BaIr2P2 (I4/mmm): calculated and measured properties

Volume: calculated: revPBE 20.52 Å³/atom; LDA 19.03 Å³/atom; PBE 20.19 Å³/atom; SCAN+rVV10 19.39 Å³/atom; optB86b-vdW 19.73 Å³/atom; PET-OMat-S (machine-learned potential) 20.33 Å³/atom; MS2 19.65 Å³/atom; rev-vdW-DF2 19.82 Å³/atom; PET-MAD-S 1.6 (machine-learned potential) 20.08 Å³/atom; PBEsol 19.43 Å³/atom; r2SCAN 19.99 Å³/atom; r²SCAN+rVV10 19.72 Å³/atom; PET-OMAD-S (machine-learned potential) 19.45 Å³/atom; BLYP 21.52 Å³/atom | lab: 19.58 Å³/atom (diffraction)
Lattice constant a: calculated: PBEsol 3.94 Å; r2SCAN 3.958 Å | lab: 3.946 Å (ThCr2Si2-type tetragonal, ceramic, 300 K, powder XRD); 3.947 Å (ThCr2Si2-type tetragonal, single crystal, single-crystal X-ray diffraction)
Superconducting temperature: calculated: r²SCAN, by Allen and Dynes formula 2.7 K; PBEsol+SOC, by McMillan's formula 2.5 K; Eliashberg theory (on r²SCAN's linear response, with PBEsol's spin-orbit correction), by isotropic Eliashberg theory 2.5 K; anisotropic Eliashberg theory in PBEsol 2 K; r2SCAN 2.2 K; PBEsol+SOC, by Allen and Dynes formula 2.5 K; PBEsol+SOC 2.1 K; isotropic Eliashberg theory in PBEsol 1.8 K; r²SCAN, by McMillan's formula 2.7 K | lab: 2.1 K (by resistivity and magnetisation, on a polycrystal)
Debye temperature: calculated: PBEsol 292.4 K; PET-OMAD-S (machine-learned potential) 291.1 K; r2SCAN 295 K | lab: 292 K (ThCr2Si2-type tetragonal, ceramic, calorimetric, low-temperature specific heat)
Lattice constant c: calculated: PBEsol 12.51 Å; r2SCAN 12.76 Å | lab: 12.572 Å (ThCr2Si2-type tetragonal, ceramic, 300 K, powder XRD); 12.559 Å (ThCr2Si2-type tetragonal, single crystal, single-crystal X-ray diffraction)